| formula | space group | case | method | remark | result | experiment |
|---|---|---|---|---|---|---|
| In4TeSeS2 | - | sheet, +2% uniaxial strain in its plane, at right angles to a shortest lattice vector | SevenNet-0 (machine-learned potential) | - | energy relative to the unstrained cell 1.600 meV/atom; uniaxial stress, positive in tension 0.723 N/m | - |
| orthorhombic ordered Hf0.75Zr0.25N | Imm2 | - | TPSS | - | density of states within about 0.2 eV of the Fermi level 0.242 states/eV per atom | - |
| monoclinic Hf2Ti3VN6 | Cm | uniaxially strained by +1% along [001] | DFT (PBEsol) | - | density of states within about 0.4 eV of the Fermi level 0.405 states/eV per atom; energy relative to the unstrained cell 1.278 meV/atom; uniaxial stress, positive in tension 4.185 GPa | - |
| rhombohedral ordered Sn1.5Si0.5C3 | R3m | - | PET-OMAD-S (machine-learned potential) | without LO-TO splitting | highest zone-center phonon frequency 1094 cm⁻¹ | - |
| hexagonal TiCo6Ge6 | P6/mmm | biaxial ε_∥ = -3%, (0001) plane | DFT (LDA) | - | density of states within about 0.4 eV of the Fermi level 0.791 states/eV per atom | - |
| fcc Co | - | at 20 GPa | DFT (PBEsol) | - | calculated band gap 0.00 eV | Co (A1, Fm-3m) at ambient pressure: band gap 0 eV (metallic, no gap) |
| 1T-TiSe2 | - | - | PBE+D3(BJ) | - | volume 20.5 Å³ per atom | volume 21.80 Å³/atom (diffraction) |
| tetragonal CuInF2Cl2 | P4mm | - | SCAN | - | density of states within about 0.2 eV of the Fermi level 0.223 states/eV per atom | - |
| monoclinic ordered Hf0.5Zr0.5O2 | Pc | +1% biaxial strain parallel to (010), zero out-of-plane strain | DFT (r2SCAN) | - | mean distance to the nearest neighbour 2.085 Å; shortest distance from Zr to its first shell of neighbours 2.052 Å; longest distance from Zr to its first shell of neighbours 2.290 Å | - |
| tetragonal ordered PbS0.25Se0.75 | P4/mmm | uniaxially strained by -3% along [001] | DFT (PBE) | - | volume 28.5 Å³ per atom | - |
| tetragonal Pb3SnTe4 | P4/mmm | biaxial ε_∥ = +1.2%, (001) plane | GFN1-xTB (tight binding) | - | energy relative to the unstrained cell 8.144 meV/atom; mean in-plane stress, positive in tension 3.662 GPa | - |
| SrMgFeH6 | F-43m | on the lattice of BaMgFeH6 | DFT (PBEsol) | doubtful; without LO-TO splitting | highest zone-center phonon frequency 1705 cm⁻¹ | - |